{"compound": "Nb6RuIr intermetallic", "space_group": "Pm-3, No. 200", "method": "r²SCAN", "calculated density [g cm⁻³]": 10.38, "average nearest-neighbor distance ⟨dNN⟩ [Å]": 2.642, "a-axis lattice constant [Å]": 5.144, "average distance between Ir and its 12 nearest neighbours [Å]": 2.877, "average distance between Ru and its 12 nearest neighbours [Å]": 2.874}
{"compound": "GaInSSe", "space_group": "R3m, No. 160", "method": "PBEsol", "calculated density [g cm⁻³]": 5.772, "average nearest-neighbor distance ⟨dNN⟩ [Å]": 2.666, "a-axis lattice constant [Å]": 3.676, "c [Å]": 21.80, "mean distance d_avg of the 6 nearest atoms from the Ga site [Å]": 2.548}
{"compound": "Al7N3P2Sb2", "space_group": "R3m, No. 160", "method": "r²SCAN", "calculated density [g cm⁻³]": 3.717, "average nearest-neighbor distance ⟨dNN⟩ [Å]": 2.213, "a-axis lattice constant [Å]": 3.243, "c [Å]": 78.92, "mean distance d_avg of the 4 nearest atoms from the N site [Å]": 1.945}
{"compound": "AlB2InP4", "space_group": "Pm, No. 6", "method": "r²SCAN", "calculated density [g cm⁻³]": 3.482, "average nearest-neighbor distance ⟨dNN⟩ [Å]": 2.104, "a-axis lattice constant [Å]": 6.226, "unit cell dimension b [Å]": 3.596, "c [Å]": 6.458, "lattice angle β of the conventional cell [deg]": 108.7}
{"compound": "MgLu2HfO6 (magnesium lutetium hafnium oxide)", "space_group": "R-3, No. 148", "method": "HSE06", "calculated density [g cm⁻³]": 8.541, "average nearest-neighbor distance ⟨dNN⟩ [Å]": 2.108, "a-axis lattice constant [Å]": 5.554, "c [Å]": 14.16, "mean distance d_avg of the 3 nearest atoms from the Lu site [Å]": 2.175}
{"compound": "BaSr2CaSe4 (barium strontium calcium selenide)", "space_group": "Cmmm, No. 65", "method": "HSE06", "calculated density [g cm⁻³]": 4.480, "average nearest-neighbor distance ⟨dNN⟩ [Å]": 3.088, "a-axis lattice constant [Å]": 8.890, "unit cell dimension b [Å]": 12.56, "c [Å]": 4.438, "average distance between Ba and its 6 nearest neighbours [Å]": 3.249}
{"compound": "ordered NiIn0.25Al0.75", "space_group": "P4/mmm, No. 123", "method": "r²SCAN", "calculated density [g cm⁻³]": 7.102, "average nearest-neighbor distance ⟨dNN⟩ [Å]": 2.496, "a-axis lattice constant [Å]": 2.925, "c [Å]": 11.77, "mean distance d_avg of the 8 nearest atoms from the In site [Å]": 2.732}
{"compound": "K3Co2BiO6 (potassium cobalt bismuth oxide)", "space_group": "C2/m, No. 12", "method": "HSE06", "remark": "not the ground state", "calculated density [g cm⁻³]": 5.484, "average nearest-neighbor distance ⟨dNN⟩ [Å]": 2.269, "a-axis lattice constant [Å]": 5.588, "unit cell dimension b [Å]": 9.695, "c [Å]": 6.314, "lattice angle β of the conventional cell [deg]": 107.0}
{"compound": "ordered InAs0.4P0.6", "space_group": "R3m, No. 160", "method": "r²SCAN", "calculated density [g cm⁻³]": 5.056, "average nearest-neighbor distance ⟨dNN⟩ [Å]": 2.579, "a-axis lattice constant [Å]": 4.234, "c [Å]": 51.84, "mean distance d_avg of the 4 nearest atoms from the In site [Å]": 2.593}
{"compound": "S4Sn3Te4Ti", "space_group": "P2/m, No. 10", "method": "rVV10", "calculated density [g cm⁻³]": 5.219, "average nearest-neighbor distance ⟨dNN⟩ [Å]": 2.708, "a-axis lattice constant [Å]": 6.357, "unit cell dimension b [Å]": 3.708, "c [Å]": 14.08, "lattice angle β of the conventional cell [deg]": 91.87}
{"compound": "Sr2YS3 (strontium yttrium sulfide)", "space_group": "P-3m1, No. 164", "method": "r²SCAN", "calculated density [g cm⁻³]": 4.002, "average nearest-neighbor distance ⟨dNN⟩ [Å]": 2.889, "a-axis lattice constant [Å]": 4.103, "c [Å]": 10.26, "mean distance d_avg of the 6 nearest atoms from the Sr site [Å]": 2.974}
{"compound": "B2BaCdO6Sr", "space_group": "Cm, No. 8", "method": "r²SCAN", "calculated density [g cm⁻³]": 5.266, "average nearest-neighbor distance ⟨dNN⟩ [Å]": 1.692, "a-axis lattice constant [Å]": 9.532, "unit cell dimension b [Å]": 5.293, "c [Å]": 6.482, "lattice angle β of the conventional cell [deg]": 118.7}
{"compound": "Ti4CuInN2 (titanium copper indium nitride)", "space_group": "P-6m2, No. 187", "method": "r²SCAN", "calculated density [g cm⁻³]": 6.188, "average nearest-neighbor distance ⟨dNN⟩ [Å]": 2.270, "a-axis lattice constant [Å]": 3.027, "c [Å]": 13.45, "mean distance d_avg of the 12 nearest atoms from the In site [Å]": 2.998}
{"compound": "CsI2", "space_group": "C2/m", "method": "r²SCAN", "calculated density [g cm⁻³]": 3.841, "average nearest-neighbor distance ⟨dNN⟩ [Å]": 3.345, "a-axis lattice constant [Å]": 7.375, "unit cell dimension b [Å]": 7.373, "c [Å]": 12.84, "lattice angle β of the conventional cell [deg]": 106.6}
{"compound": "Sr4Bi2O", "space_group": "I4/mmm", "method": "HSE06", "calculated density [g cm⁻³]": 5.893, "average nearest-neighbor distance ⟨dNN⟩ [Å]": 2.888, "a-axis lattice constant [Å]": 5.015, "c [Å]": 17.58, "⟨dNN⟩ for Sr [Å]": 2.723, "measured": "a = 4.995 Å (single crystal, 298 K, single-crystal X-ray diffraction)"}
{"compound": "ScPdCu3Ni intermetallic", "space_group": "R3m, No. 160", "method": "r²SCAN", "calculated density [g cm⁻³]": 8.412, "average nearest-neighbor distance ⟨dNN⟩ [Å]": 2.536, "a-axis lattice constant [Å]": 4.807, "c [Å]": 11.86, "average distance between Ni and its 6 nearest neighbours [Å]": 2.415, "average distance between Cu and its 6 nearest neighbours [Å]": 2.407}
{"compound": "AsVO4", "space_group": "I41/amd", "method": "r²SCAN", "calculated density [g cm⁻³]": 4.410, "average nearest-neighbor distance ⟨dNN⟩ [Å]": 1.778, "a-axis lattice constant [Å]": 6.750, "c [Å]": 6.277, "mean distance d_avg of the 8 nearest atoms from the As site [Å]": 2.274}
{"compound": "ZrHf2NbN4", "space_group": "P4/mmm", "method": "r²SCAN", "calculated density [g cm⁻³]": 10.76, "average nearest-neighbor distance ⟨dNN⟩ [Å]": 2.229, "a-axis lattice constant [Å]": 3.190, "c [Å]": 9.054, "mean distance d_avg of the 6 nearest atoms from the Hf site [Å]": 2.259}
{"compound": "CdO (cadmium oxide)", "space_group": "P3m1, No. 156", "method": "r²SCAN", "calculated density [g cm⁻³]": 6.542, "average nearest-neighbor distance ⟨dNN⟩ [Å]": 2.193, "a-axis lattice constant [Å]": 3.618, "c [Å]": 17.25, "mean distance d_avg of the 4 nearest atoms from the Cd site [Å]": 2.197, "measured": "CdO (cubic, Fm-3m): density = 8150 kg/m³, or 8.15 g/cm³ (298 K)"}
{"compound": "TiTaN2 (titanium tantalum nitride)", "space_group": "Pmmn, No. 59", "method": "r²SCAN", "calculated density [g cm⁻³]": 10.60, "average nearest-neighbor distance ⟨dNN⟩ [Å]": 2.159, "a-axis lattice constant [Å]": 2.945, "unit cell dimension b [Å]": 5.361, "c [Å]": 5.096, "mean distance d_avg of the 6 nearest atoms from the Ta site [Å]": 2.167}
{"compound": "RbCdP (rubidium cadmium phosphide)", "space_group": "P63/mmc, No. 194", "method": "r²SCAN", "calculated density [g cm⁻³]": 4.209, "average nearest-neighbor distance ⟨dNN⟩ [Å]": 2.931, "a-axis lattice constant [Å]": 4.417, "c [Å]": 10.69, "mean distance d_avg of the 12 nearest atoms from the Rb site [Å]": 3.694}
{"compound": "Ta5W", "space_group": "Cmmm", "method": "r²SCAN", "calculated density [g cm⁻³]": 17.08, "average nearest-neighbor distance ⟨dNN⟩ [Å]": 2.810, "a-axis lattice constant [Å]": 4.635, "unit cell dimension b [Å]": 13.99, "c [Å]": 3.265, "average distance between Ta and its 8 nearest neighbours [Å]": 2.847}
{"compound": "Hg4OTe3", "space_group": "P3m1, No. 156", "method": "r²SCAN", "calculated density [g cm⁻³]": 8.102, "average nearest-neighbor distance ⟨dNN⟩ [Å]": 2.621, "a-axis lattice constant [Å]": 4.452, "c [Å]": 14.34, "mean distance d_avg of the 4 nearest atoms from the O site [Å]": 2.493}
{"compound": "InS (indium sulfide)", "space_group": "I4/mmm, No. 139", "method": "r²SCAN+D3(BJ)", "calculated density [g cm⁻³]": 5.548, "average nearest-neighbor distance ⟨dNN⟩ [Å]": 2.521, "a-axis lattice constant [Å]": 3.960, "c [Å]": 11.22, "minimum distance from In to any other atom [Å]": 2.521, "measured": "InS (Pnnm): density = 5.18 g/cm³"}
{"compound": "YAgGa2Al intermetallic", "space_group": "I-4m2, No. 119", "method": "PBEsol", "calculated density [g cm⁻³]": 6.516, "average nearest-neighbor distance ⟨dNN⟩ [Å]": 2.611, "a-axis lattice constant [Å]": 4.097, "c [Å]": 11.03, "mean distance d_avg of the 16 nearest atoms from the Y site [Å]": 3.284}
{"compound": "C3Ge2", "space_group": "R3m, No. 160", "method": "r²SCAN", "calculated density [g cm⁻³]": 5.569, "average nearest-neighbor distance ⟨dNN⟩ [Å]": 1.852, "a-axis lattice constant [Å]": 3.129, "c [Å]": 38.25, "mean distance d_avg of the 4 nearest atoms from the C site [Å]": 1.897}
{"compound": "TaPtGa", "space_group": "F-43m", "system": "-1% uniaxial strain along [110]", "method": "r²SCAN", "calculated density [g cm⁻³]": 13.62, "average nearest-neighbor distance ⟨dNN⟩ [Å]": 2.599, "distance from platinum to the closest atom in its first coordination shell [Å]": 2.599, "longest Pt bond length in the first coordination shell [Å]": 2.609, "strain averaged over the two transverse directions [%]": 0.323}
{"compound": "MoO10Si2W", "space_group": "P-1, No. 2", "method": "HSE06", "calculated density [g cm⁻³]": 4.606, "average nearest-neighbor distance ⟨dNN⟩ [Å]": 1.694, "a-axis lattice constant [Å]": 5.281, "unit cell dimension b [Å]": 5.290, "c [Å]": 7.303, "average distance between W and its 6 nearest neighbours [Å]": 1.893}
{"compound": "K2HgSnTe4 (potassium mercury tin telluride)", "space_group": "I-42m, No. 121", "method": "PBEsol", "calculated density [g cm⁻³]": 5.688, "average nearest-neighbor distance ⟨dNN⟩ [Å]": 3.000, "a-axis lattice constant [Å]": 8.542, "c [Å]": 7.265, "mean distance d_avg of the 10 nearest atoms from the K site [Å]": 3.626, "measured": "a = 8.58, c = 7.358 Å (tetragonal, single crystal)"}
{"compound": "As2In4PSb", "space_group": "P-42m, No. 111", "method": "r²SCAN", "calculated density [g cm⁻³]": 5.382, "average nearest-neighbor distance ⟨dNN⟩ [Å]": 2.637, "a-axis lattice constant [Å]": 6.176, "c [Å]": 6.162, "mean distance d_avg of the 4 nearest atoms from the In site [Å]": 2.674}
{"compound": "Mo4S3Se7Sn", "space_group": "P3m1, No. 156", "method": "r²SCAN+rVV10", "calculated density [g cm⁻³]": 6.142, "average nearest-neighbor distance ⟨dNN⟩ [Å]": 2.522, "a-axis lattice constant [Å]": 3.430, "c [Å]": 30.56, "mean distance d_avg of the 6 nearest atoms from the Mo site [Å]": 2.517}
{"compound": "SrLaInSn", "space_group": "F-43m", "method": "r²SCAN", "calculated density [g cm⁻³]": 5.993, "average nearest-neighbor distance ⟨dNN⟩ [Å]": 3.459, "a-axis lattice constant [Å]": 7.989, "mean distance d_avg of the 8 nearest atoms from the Sr site [Å]": 3.459}